Computed values

crystal  space group  system  theory  remark  highest phonon wavenumber at q = 0 (without LO–TO splitting) [cm-1]  lab value
InGa2Sb3  I-4m2  -1.2% biaxial strain in the (100) plane  PET-OMAD-S+D3(BJ) (machine-learned potential)  without LO-TO splitting  223  -
orthorhombic Cd4HgS5  Imm2  -  PET-MAD-S 1.6+D3(BJ) (machine-learned potential)  without LO-TO splitting  292  -
tetragonal Hg4SeTe3  P-4m2  -  MACE-MPA-0 (machine-learned potential)  without LO-TO splitting  142  -
monoclinic Zn2InGaAl2O8  Pm  -  MACE-MPA-0 (machine-learned potential)  without LO-TO splitting  645  -
rhombohedral Mg2SSe  R-3m  biaxially strained by +1.2% in the (11-20) plane  DFT-PBEsol  without LO-TO splitting  339  -
triclinic ScTaO4  P-1  -  DFT-PBEsol  without LO-TO splitting  790  -
rhombohedral YIn4N5  R-3m  -  PET-MAD-S 1.6 (machine-learned potential)  without LO-TO splitting  581  -
Zn4Se3S  Pm-3m  -  DFT-PBE  without LO-TO splitting  177  -
HfZr  P-6m2  -3% biaxial strain in the (0001) plane  PET-OMAD-S (machine-learned potential)  without LO-TO splitting  129  -
tetragonal K3TaO8  I-42m  (001) plane strained biaxially by +1.5%, remaining dimensions unchanged  r²SCAN+D3(BJ)-ATM  without LO-TO splitting  902  unstrained K3TaO8 (I-42m): highest zone-centre phonon 833 cm⁻¹ (powder, room-temperature Raman)
trigonal Al8Te2Se3S3  P3m1  -  MACE-MPA-0+D3(BJ) (machine-learned potential)  without LO-TO splitting  411  -
rutile GeO2  P42/mnm  +2% biaxial strain in the (100) plane, other dimensions held  DFT-PBE  without LO-TO splitting  741  unstrained GeO2 (rutile-type, P42/mnm): highest zone-centre phonon 873 cm⁻¹ (300 K, micro-Raman spectroscopy)
YSc2N3  C2/m  -  DFT-r2SCAN  without LO-TO splitting  625  -
tetragonal TiRu2Al  P4/mmm  under uniaxial strain of +1% in the [001] direction  DFT-PBEsol  without LO-TO splitting  355  -
wurtzite CdO  P63mc  -  PET-OMat-S (machine-learned potential)  without LO-TO splitting  428  CdO (rocksalt, Fm-3m): highest zone-centre phonon 262 cm⁻¹ (infrared measurements)
hexagonal VAl  P-6m2  biaxially strained by +1.5% in the (0001) plane  DFT-PBEsol  without LO-TO splitting  368  -